W2MoS4Se2 in Cm, sheet, 2 layers
functional: GLLB-SC
computed band-gap energy: 1.6 eV

B1 Be1 Li1 O3 in P-1, no. 2
functional: LAK
computed band-gap energy: 7.1 eV

SnGe3 in P3m1
functional: DFT-HSE06
computed band-gap energy: 0.0 eV

ordered Mg0.5Zn0.5Se in R3m, no. 160, (11-20) facet, 8.1 Å film
functional: HSE06@PBE
computed band-gap energy: 3.4 eV

S1 Zn1, (110)-oriented film, about 10 Å thick, with Te for the outermost S
functional: BLYP+U
computed band-gap energy: 1.5 eV

Pb2 Se1 Sn1 Te2 in Imm2, no. 44, (100) facet, 8.9 Å film
functional: DFT-r2SCAN
computed band-gap energy: 0.7 eV

Sc3Ga2N5 in C2/m
functional: DFT-HSE06
computed band-gap energy: 2.3 eV

ordered InTe0.5Se0.5 in Cm, no. 8, atomically thin sheet, 1 layer
functional: HSE06@PBE
computed band-gap energy: 2.1 eV

As1 Nb1 P1 Ta1 in Imm2, no. 44, (010) facet, 3.4 Å film
functional: DFT (LDA)
computed band-gap energy: 0.0 eV

Al4 F3 N3 in C2, no. 5, (100) facet, 12.3 Å film
functional: DFT-PBE
computed band-gap energy: 1.5 eV

greenockite (CdS), (10-10) facet, 10.9 Å film
functional: PBE+D3(BJ)
computed band-gap energy: 1.5 eV
measured: bulk CdS (P63mc): band gap = 2.4 eV (295 K)

Si3N4, (0001) film, about 7 Å thick, with As for the outermost N
functional: HSE06@PBE
computed band-gap energy: 1.9 eV

alpha-SnO in P4/nmm, no. 129, atomically thin sheet, 1 layer
functional: vdW-DF-C09
computed band-gap energy: 3.0 eV
measured: SnO (P4/nmm): optical gap = 4.2 eV (nanostructure, 1 layer, electron energy-loss onset)

Ge1 Si5 in I-4m2, no. 119, (100) facet, 5.8 Å film, hydrogen-capped
functional: DFT-PBEsol
computed band-gap energy: 1.4 eV

Cd1 Mn1 Se1 Te1 in R3m, no. 160
functional: DFT-PBEsol
remark: not the ground state
computed band-gap energy: 0.3 eV

Ga2SeS in Cm
functional: PBE0@PBE
computed band-gap energy: 2.6 eV

Hg1 Mg5 S1 Se2 Te3 in Cm, no. 8
functional: HSE06@PBE
computed band-gap energy: 2.2 eV

ZrSSe in R3m, sheet, 1 layer
functional: DFT (LDA)
computed band-gap energy: 0.7 eV
measured: bulk ZrSSe (alloy, P-3m1): band gap = 1.32 eV (optical absorption)

C4 Cs1 Cu1 Ir1 Rb3 in P3m1, no. 156
functional: DFT-PBEsol
computed band-gap energy: 0.7 eV

orthorhombic perovskite NaTaO3 in Pnma, no. 62, (001) facet, 10.9 Å film
functional: DFT-HSE06
computed band-gap energy: 4.4 eV
measured: bulk NaTaO3 (perovskite, Pnma): band gap = 4.0 eV (powder, diffuse reflectance)

LiCa4GaAs4 in Cm, (010) surface, 6.4 Å film
functional: HSE06@PBE
computed band-gap energy: 0.9 eV

Cl1 I1 In8 La6 in I4/m, no. 87
functional: DFT-PBEsol
computed band-gap energy: 0.0 eV

4H-SnS2 in P63mc, no. 186, atomically thin sheet, 4 layers
functional: HSEsol
computed band-gap energy: 2.0 eV
measured: bulk SnS2 (4-layer polytype, P63mc): band gap = 2.22 eV (optical absorption)

rhombohedral WS2, atomically thin sheet, 3 layers
functional: HSE06@PBE
computed band-gap energy: 1.8 eV
measured: WS2 (R3m): optical gap = 1.95 eV (film, 1 layer, 295 K, micro-photoluminescence peak)